DFT results

r²SCAN predicts that the zirconium aluminum carbide Zr4Al3C6 (P63/mmc) (uniaxial [11-20] strain of +1%) has a cell volume per atom of 12 Å^3/atom. GGA-PBEsol gives ordered Si0.5Sn0.5 (R3m) ((0001) in-plane biaxial strain of -1.5%) a DOS within ~0.2 eV of E_F of 0.153 states/eV per atom and a mean in-plane stress σ_∥ (positive = tensile) of -1.917 GPa. SCAN gives Fe3Al (Fm-3m) a net spin moment of 1.8 μ_B/atom. In the lab, it shows a saturation moment per atom of 1.3 μB. GGA-PBE gives cotunnite-type CaH2 (Pnma) (-2.4% biaxial strain in the (010) plane) a static dielectric constant of 11. PET-OMat-S (machine-learned potential) gives the sodium gallium telluride NaGaTe2 (I4/mcm) a wavenumber of the lowest-lying optical phonon at the Brillouin zone centre (negative if imaginary) of 49.65 cm^-1. PBE+D3(BJ) predicts that 2H-WSSe (P63mc) (applied [1-100]–[11-20] shear of +4.5%) has a wavenumber of the lowest-lying optical phonon at the Brillouin zone centre (negative if imaginary) of 27.37 cm^-1, a mean high-frequency relative permittivity of 12.52 and a mean long-wavelength refractive index of 3.538. PBE0+D3(BJ)-ATM predicts that the lanthanum yttrium aluminum oxide LaYAl2O6 (R32) (uniaxial [11-20] strain of +1.2%) (remark: doubtful: the cells may differ in a second way, such as a distortion that only some of them made, so their differences needn't come from the stated change) has a calculated energy gap of 6.6 eV. GGA-PBEsol gives C1 Ge1 Si1 (Imm2) ((001) in-plane biaxial strain of +1%) a DOS within ~0.2 eV of E_F of 0.075 states/eV per atom, a total energy per atom referenced to zero strain of 1.602 meV/atom and a mean in-plane stress σ_∥ (positive = tensile) of 2.085 GPa. LAK predicts that ordered Cd0.25Zn0.75O (P3m1) (+1.5% biaxial strain parallel to (0001), zero out-of-plane strain) (remark: doubtful: it includes the strain energy of another functional's geometry) has a total energy per atom referenced to zero strain of -12.00 meV/atom. LDA gives the Cu-Co-Sn compound Cu2CoSn (Fm-3m) (remark: not the ground state) a net spin moment of 0.1 μ_B/atom. r²SCAN predicts that the tin silicide SnSi11 (Pmm2) (cell parameters taken from GeSi11) has a calculated energy gap of 0.3 eV. optB88-vdW predicts that Ta4MoS8 (P-3m1) has a cell volume per atom of 18 Å^3/atom. GGA-PBE predicts that ordered AlAs0.5Sb0.5 (R3m) has a CBM effective mass of 0.08 m_0. GGA-PBEsol gives Cd3 P1 Sb1 (Pmm2) a cell volume per atom of 26 Å^3/atom. GGA-PBEsol predicts that the zinc tin cadmium oxide ZnSn2CdO4 (Cm) (cell parameters taken from ZnSn2GeO4) has a calculated direct gap E_g,dir of 0.970 eV. GGA-PBE predicts that Hf1 O2 S2 Ti1 (Cmmm) (under an applied pressure of 12 GPa) has a cell volume per atom of 14 Å^3/atom. GGA-PBE predicts that pyrite-type PtSb2 (Pa-3) has a cell volume per atom of 23 Å^3/atom. When it is measured, the volume is 22.28 Å³/atom (diffraction). GGA-PBEsol predicts that the silver copper oxide AgCu7O4 (C2/m) (+4.5% biaxial strain parallel to (001), zero out-of-plane strain) has a calculated direct gap E_g,dir of 0.476 eV. GGA-PBE predicts that the Fe-Co-Ni compound Fe3CoNi8 (P2/m) (uniaxial [001] strain of +2.25%) has a DOS within ~0.4 eV of E_F of 0.829 states/eV per atom, a spin polarisation near the Fermi level of -56.37 %, a largest local magnetic moment (spin contribution) of 2.902 μB, a total energy per atom referenced to zero strain of 3.527 meV/atom and a uniaxial stress σ (positive in tension) of 4.481 GPa. r²SCAN predicts that ordered InP0.4As0.6 (Imm2) has a CBM effective mass of 0.03 m_0. r²SCAN predicts that the lanthanum scandium aluminum oxide La2ScAlO6 (C2/m) (+3% biaxial strain parallel to (100), zero out-of-plane strain) has a calculated energy gap of 4.3 eV. GGA-PBE gives the Ru-Rh compound Ru2Rh (C2/c) a DOS within ~0.2 eV of E_F of 0.933 states/eV per atom, a direction-averaged Drude plasma frequency of 6.117 eV and a direction-averaged ρλ of 6.706 10⁻¹⁶ Ω m². r²SCAN+D3(BJ) predicts that the tungsten titanium molybdenum selenide W2TiMoSe8 (Pmm2) has a cell volume per atom of 21 Å^3/atom. GGA-PBE predicts that Ag2TaNbO6 (R3) has a CBM effective mass of 0.61 m_0.